crystal  space group  system  functional  calculated smallest direct gap [eV]  experiment
ordered Cd₀.₅Zn₀.₅S₀.₅Se₀.₅  P3m1  cell parameters taken from HgZnSSe  HSE06  1.665  Cd0.5Zn0.5S0.5Se0.5 (wurtzite, P63mc): band gap = 2.43 eV (film, 300 K, optical transmission)